Simulation summary

MnNiP (Pnma) was studied in PBEsol (remark: doubtful: it includes the strain energy of another functional's geometry), where its formation energy per atom equals -0.6 eV per atom.
Within WC, B20 CoSi (No. 198) is found to have a volume per atom of 11 Å^3/atom.
Mo2WTaSi8 (No. 119) was studied in PBEsol, where its volume per atom equals 14 Å^3/atom.
Within SevenNet-l3i5 (machine-learned potential), ScGe2TaO6 (No. 225) is found to have a volume per atom of 13 Å^3/atom.
A 2D sheet of AsSbSeTe2 was studied in PBE, where its theoretical minimum direct band gap equals 0.683 eV.
CuPt-ordered In0.5Ga0.5Sb ((0001)-plane biaxial strain: +1.5%) was studied in PBEsol, where its strain-induced change in total energy equals 3.942 meV atom⁻¹ and its mean in-plane normal stress in the tension-positive convention equals 1.346 GPa.
Within HSE06@PBE, coesite (SiO2) (No. 15) (biaxially strained by +2.25% in the (001) plane, cell otherwise fixed) is found to have a theoretical minimum direct band gap of 7.522 eV. In experiments on unstrained SiO2 (P42/mnm), the optical gap is 8.75 eV (single crystal, 290 K, optical absorption threshold).
ordered Hf0.5Zr0.5C (No. 166) (shear strain of +2.25% between the [1-100] and [11-20] directions) was studied in PBEsol, where its ⟨dNN⟩ equals 2.298 Å, its minimum distance from C to its nearest neighbors equals 2.293 Å and its maximum distance from C to its first-shell neighbors equals 2.346 Å.
Within MACE-MPA-0 (machine-learned potential), Sr2HfRuO6 (P4/mmm) is found to have a volume per atom of 13 Å^3/atom.
Se3Cl2 (No. 14) (uniaxial ε_[100] = +2.4%, ε⊥ = 0) was studied in PBEsol+D3(BJ), where its electron band mass equals 0.87 m₀.
Within rSCAN, BiZr6Sb (No. 187) (keeping the Ti6BiSb lattice) is found to have a density of electronic states g(E) within roughly 0.2 eV on either side of the Fermi level of 0.797 states/eV per atom.
Within GFN1-xTB (tight binding), InAs (Pa-3) is found to have a lowest ω_opt(Γ) (< 0 if imaginary) of -27.04 cm^-1.
Within PET-MAD-S 1.6 (machine-learned potential), ordered In0.5Al0.5P0.5Sb0.5 (No. 156) ((11-20)-plane biaxial strain: -1%) is found to have a volume per atom of 27 Å^3/atom.
ordered NiGe0.5Si0.5 (No. 26) ((001)-plane biaxial strain: +3%) was studied in PBE (remark: doubtful: it includes the strain energy of another functional's geometry), where its strain-induced change in total energy equals 0.347 meV atom⁻¹.
Within PBE+D3(BJ), SnNb3S8 (No. 44) is found to have a calculated density of 4.591 g cm⁻³, a ⟨dNN⟩ of 2.485 Å, an a-axis length of 3.388 Å, a unit-cell edge length b of 23.79 Å, a c of 5.869 Å and an average nearest-neighbor distance at the 6-coordinate Nb site of 2.481 Å.
A 2D sheet of WNbS2Se2 was studied in LDA, where its density of electronic states g(E) within roughly 0.2 eV on either side of the Fermi level equals 0.536 states/eV per atom.